Compound	Symmetry	Case	Theory	Result	observed
K<sub>4</sub>PbI<sub>6</sub>	Pbam	+1% strain applied along the [001] axis	GGA-PBEsol	lattice constant a 9.882 angstrom; cell length b 19.92 angstrom; lattice constant c 4.555 angstrom; ρ 4.167 g cm⁻³; average nearest-neighbor distance 3.351 angstrom; shortest Pb–neighbor distance in the first coordination shell 3.216 angstrom	-
Co<sub>4</sub>NiSi<sub>10</sub>	R-3m	(0001) biaxial strain, ε = +2%	GGA-PBEsol	lattice constant a 3.836 angstrom; lattice constant c 45.51 angstrom; ρ 4.942 g cm⁻³; average nearest-neighbor distance 2.291 angstrom; shortest Si–neighbor distance in the first coordination shell 2.259 angstrom; longest center-to-vertex distance in the Si coordination polyhedron 2.723 angstrom	-
monoclinic sodium scandium gold oxide NaSc2AuO4	C2/m	-	GGA-PBE	lattice constant a 12.71 angstrom; cell length b 3.261 angstrom; lattice constant c 5.608 angstrom; ρ 5.410 g cm⁻³; average nearest-neighbor distance 2.077 angstrom; conventional unit-cell parameter β 99.17 °	-
P	Cmce	-	PBE+D3(BJ)	lattice constant a 3.328 angstrom; cell length b 10.19 angstrom; lattice constant c 4.160 angstrom; ρ 2.917 g cm⁻³; average nearest-neighbor distance 2.231 angstrom; shortest P–neighbor distance in the first coordination shell 2.231 angstrom	a = 3.313, b = 4.374, c = 10.47 Å (orthorhombic black phosphorus, on the paper's own axes), density 2.699 g/cm³ (black phosphorus, 293 K)
LiTl<sub>2</sub>VF<sub>6</sub>	C2/c	-	PBE+U	lattice constant a 9.918 angstrom; cell length b 6.460 angstrom; lattice constant c 9.919 angstrom; conventional unit-cell parameter β 103.0 °	-
InGaPSb	Pmm2	(010) biaxial strain, ε = -0.8%	GGA-PBEsol	lattice constant a 4.152 angstrom; cell length b 4.276 angstrom; lattice constant c 5.981 angstrom; ρ 5.274 g cm⁻³; average nearest-neighbor distance 2.509 angstrom; shortest Sb–neighbor distance in the first coordination shell 2.613 angstrom	-
Li<sub>2</sub>TaNbO<sub>6</sub>	R-3	-	GGA-PBEsol	lattice constant a 5.155 angstrom; lattice constant c 13.70 angstrom; ρ 6.064 g cm⁻³; average nearest-neighbor distance 1.979 angstrom	-
PdZnP<sub>4</sub>	Pc	-	GGA-PBEsol	lattice constant a 5.939 angstrom; cell length b 4.843 angstrom; lattice constant c 7.563 angstrom; ρ 4.903 g cm⁻³; average nearest-neighbor distance 2.251 angstrom; conventional unit-cell parameter β 113.0 °	-
PbSn4S5	I4/mmm	+1% uniaxial strain along [110]	GGA-PBEsol	lattice constant a 4.100 angstrom; lattice constant c 28.84 angstrom; ρ 5.769 g cm⁻³; average nearest-neighbor distance 2.839 angstrom; shortest S–neighbor distance in the first coordination shell 2.820 angstrom; longest center-to-vertex distance in the S coordination polyhedron 2.954 angstrom	unstrained PbSn4S5 (montesite): density 5.66 g/cm³ (natural, massive; species status uncertain)
Rb5NaSe3	P-62m	-	GGA-PBEsol	lattice constant a 9.198 angstrom; lattice constant c 4.896 angstrom; ρ 3.181 g cm⁻³; average nearest-neighbor distance 3.136 angstrom	-
SnGeS<sub>2</sub>TeSe	-	sheet, in-plane uniaxial ε = +2%, ⊥ shortest lattice translation	GGA-PBE	lattice constant a 3.635 angstrom; cell length b 13.24 angstrom; average nearest-neighbor distance 2.582 angstrom; out-of-plane distance between the outermost atoms 3.930 angstrom; shortest Te–neighbor distance in the first coordination shell 2.840 angstrom; longest center-to-vertex distance in the Te coordination polyhedron 2.965 angstrom	-
BiSbSe<sub>3</sub>	Cc	(100) biaxial strain, ε = -2%	GGA-PBE	lattice constant a 11.08 angstrom; cell length b 7.804 angstrom; lattice constant c 7.167 angstrom; ρ 6.299 g cm⁻³; average nearest-neighbor distance 2.725 angstrom; shortest Sb–neighbor distance in the first coordination shell 2.683 angstrom	-
rock-salt TiN	Fm-3m	-	GGA-PBEsol	lattice constant a 4.204 angstrom; ρ 5.532 g cm⁻³; average nearest-neighbor distance 2.102 angstrom; shortest Ti–neighbor distance in the first coordination shell 2.102 angstrom; longest center-to-vertex distance in the Ti coordination polyhedron 2.102 angstrom	a = 4.241 Å (powder), density 5.43 g/cm³ (face-centred cubic)
RuSbAs	Pmn2<sub>1</sub>	(010) biaxial strain, ε = -2%	GGA-PBE	lattice constant a 3.061 angstrom; cell length b 6.557 angstrom; lattice constant c 5.636 angstrom; ρ 8.742 g cm⁻³; average nearest-neighbor distance 2.527 angstrom; shortest As–neighbor distance in the first coordination shell 2.465 angstrom	unstrained RuSbAs (loellingite, Pnnm): density 8.45 g/cm³ (298 K)
L10 NiFe	P4/mmm	at 9 GPa	GGA-PBEsol	lattice constant a 2.431 angstrom; lattice constant c 3.499 angstrom; ρ 9.200 g cm⁻³; average nearest-neighbor distance 2.431 angstrom; shortest Ni–neighbor distance in the first coordination shell 2.431 angstrom; longest center-to-vertex distance in the Ni coordination polyhedron 2.453 angstrom	NiFe (tetrataenite, P4/mmm) at ambient pressure: density 8.28 g/cm³; NiFe (tetrataenite, tetraauricupride type, P4/mmm) at ambient pressure: a = 2.533, c = 3.582 Å (primitive tetragonal cell, Z=1)
Sn<sub>5</sub>C<sub>4</sub>Ge	R3m	at 5 gigapascals	GGA-PBEsol	lattice constant a 3.571 angstrom; lattice constant c 46.55 angstrom; ρ 6.923 g cm⁻³; average nearest-neighbor distance 2.202 angstrom; average distance from the Sn site to its first coordination shell 2.172 angstrom	-